HgTe (P3221, #154) by PET-OMat-S (machine-learned potential) (remark: without LO-TO splitting) → ω_max(Γ) 170 1/cm [experimental value: HgTe (zinc blende, F-43m): highest zone-centre phonon = 116 cm⁻¹ (film, 1.5 K, resonant Raman scattering)]
AsBeLi (P4/nmm, #129) by PET-OMat-S (machine-learned potential) (remark: without LO-TO splitting) → ω_max(Γ) 553 1/cm
GeSi7 (I-42m, #121), -1.5% isotropic strain within the (001) plane by GFN1-xTB (tight binding) → average volume per atom 22 Å³ per atom
ClISe (R-3, #148) by RPBE+D3 → electron effective mass 1.12 m_0
HfSSe (P3m1, #156), -3% strain applied along the [0001] axis by GW (G0W0@PBE) → calculated direct band gap 2.338 eV
AuBr, sheet by hybrid DFT (HSE06) → calculated direct band gap 3.188 eV
HfO6Sr2Ti (P4/mmm, #123), under 15 GPa by PET-OMat-S (machine-learned potential) → average volume per atom 12 Å³ per atom
Ti8CN3 (C222), +3% biaxial strain in the (001) plane by DFT (PBEsol) → largest C–ligand distance in the first coordination shell 2.091 Å, (001) out-of-plane strain -2.224 %
InGaS2, sheet, on the lattice of InGaSe2 by DFT (PBEsol) (remark: doubtful) → EA 4.8 eV
HfS4Zr, ultrathin sheet, +3% in-plane biaxial strain by PET-OMAD-S (machine-learned potential) → strain energy 17.53 meV atom⁻¹, average in-plane stress (tensile positive) 2.359 N/m
hexagonal GeSb2Te4 by rVV10 → ρ_calc 6.024 g/cm3, average nearest-neighbor distance 3.051 Å, unit-cell parameter a 4.361 Å, c-axis lattice parameter 41.49 Å, Sb-site bond length averaged over the 6 nearest neighbours 3.148 Å [experimental value: density = 6.467 g/cm³ (stable, layered, calculated from lattice parameters), a = 4.25, c = 41 Å (selected-area electron diffraction)]
LaI2, sheet, +0.8% biaxial strain in its plane by DFT (PBEsol) → average nearest-neighbor distance 3.331 Å, thickness d from the bottommost to the topmost atom 3.718 Å, minimum first-shell distance around I 3.331 Å, largest I–ligand distance in the first coordination shell 3.909 Å
MgGePBi (R3m), on the lattice of MgGePSb by DFT (PBE) (remark: doubtful) → Fermi-surface average of vF 3.602 10⁵ m/s
MoCo2B4 (Immm), -1.5% biaxial strain in the (010) plane by DFT (PBEsol) → electronic density of states near the Fermi level (within about 0.2 eV) 0.258 states/eV per atom, strain energy 7.999 meV atom⁻¹, mean in-plane stress (negative in compression) -10.45 GPa
Bi2ClO4Y (P4/mmm, #123) by DFT (PBEsol) → average volume per atom 16 Å³ per atom [experimental value: volume = 16.46 Å³/atom (diffraction)]
HfN8Si5 (I-4, #82) by PET-MAD-S 1.6 (machine-learned potential) → incompressibility 239 GPa
CN3Ta2V2 (C2/m, #12), lattice fixed to that of Ta2Nb2CN3 by DFT (PBEsol) → electronic density of states near the Fermi level (within about 0.2 eV) 0.506 states/eV per atom
CGeSiSn (P3m1, #156), under 4 GPa by DFT (PBE) → average volume per atom 18 Å³ per atom
Bi2O6Sr (P-31m, #162) by DFT (PBEsol) → electron effective mass 0.38 m_0
InLiTe2 (I-42d, #122), lattice fixed to that of LiGaTe2 by PET-OMat-S (machine-learned potential) → incompressibility 36 GPa
Ti2HfCN2 (Imm2), +0.5% uniaxial strain along [100] by PET-MAD-S 1.6 (machine-learned potential) → average volume per atom 11 Å³ per atom
P3Ta2 (Pnma, #62) by DFT (PBEsol) → ΔEf -0.6 eV atom⁻¹
M'-type DyO4Ta by revTPSS → net magnetic moment μ 0.8 μB/atom
Hf2S2Se4Zr, ultrathin sheet, uniaxial strain εyy = +1.5%, y in-plane and ⊥ shortest lattice vector by DFT (PBEsol) → reciprocal of the direction-averaged inverse hole effective mass 0.187 m_0, strain energy 1.862 meV atom⁻¹, in-plane uniaxial stress (+ tensile, − compressive) 1.011 N/m